DFT results

compound	symmetry	system	functional	remark	volume per atom [Å³/atom]	measured
TiGeSe	P4/nmm, #129	-	BEEF-vdW	-	17.5	-
AgGaP2Se6	P-31c, #163	(0001)-plane biaxial strain: +0.5%	HSE06+D3	-	24.2	unstrained AgGaP2Se6 (P-31c): volume 23.44 Å³/atom (diffraction)
CuAl	P-6m2, #187	-	N12	doubtful: it relaxed to a cell whose proportions differ from the given one's by over 8%	14.8	CuAl (C2/m): volume 14.03 Å³/atom (diffraction)
RbKAg2Cl6	P-1, #2	at a pressure of 8 GPa	DFT (r2SCAN)	-	22.0	-
Hf5Bi4	I4/m, #87	-	DFT (r2SCAN)	-	26.2	-
triuranium octaoxide (U3O8)	Cmmm, #65	(010)-plane biaxial strain: +0.75%	DFT-PBEsol	-	15.1	unstrained U3O8 (C222): volume 15.08 Å³/atom (diffraction)
cubic KOsO3	-	-	PET-OMat-S (machine-learned potential)	-	12.1	-
Hf3B2N	P-3m1	+1.2% uniaxial strain along [0001]	DFT-PBEsol	-	12.9	-
Sr4V3O10	I4/mmm	-	DFT (r2SCAN)	not the ground state	12.1	-
Hf2Ti4PdSb	Pm, #6	-	SG4	-	17.6	-
D019 WCo3	P63/mmc	-1.2% biaxial strain in the (0001) plane	DFT (r2SCAN)	doubtful	11.2	unstrained WCo3 (P63/mmc): volume 11.69 Å³/atom (diffraction)
wurtzite zinc sulphide	-	-	AM05	-	19.4	volume 19.81 Å³/atom (diffraction)
NaICl2	P6_3/mmc, #194	-	DFT (r2SCAN)	-	31.9	-
CaMg2MnSe4	Fmmm, #69	-	DFT (r2SCAN)	-	21.9	-
Pd3Pt2Ni3	R3m, #160	moments aligned ferromagnetically	DFT-PBEsol	-	13.3	-
Ba3TiAl2O9	P-3m1, #164	-	DFT-PBEsol	-	12.1	-
Ba2Ca2Zn2AsPBi2	Cm, #8	-	hybrid DFT (HSE06)	-	29.6	-
NiZn7	Fm-3m	-1.2% biaxial strain in the (111) plane	DFT (r2SCAN)	-	13.1	-
bcc vanadium	-	(111)-plane biaxial strain: -1%	hybrid DFT (HSE06)	-	13.1	unstrained V (Im-3m): volume 13.73 Å³/atom (diffraction)
LaCoGe	P4/nmm, #129	(001)-plane biaxial strain: -1.5%	DFT-PBEsol	-	19.6	unstrained LaCoGe (P4/nmm): volume 20.60 Å³/atom (diffraction)
C6H12AgN2O8	P-1, #2	(001)-plane biaxial strain: -2.4%	r²SCAN+D3(BJ)	-	8.9	-
ScMn2In4	I4/mmm, #139	-	DFT (r2SCAN)	-	20.7	-
Hg3HfSe2Br6	P2_1/c, #14	-	DFT-PBEsol	-	29.7	-
Ti2Rh	I4/mmm, #139	under uniaxial strain of +1.5% in the [001] direction	hybrid DFT (HSE06)	-	15.2	-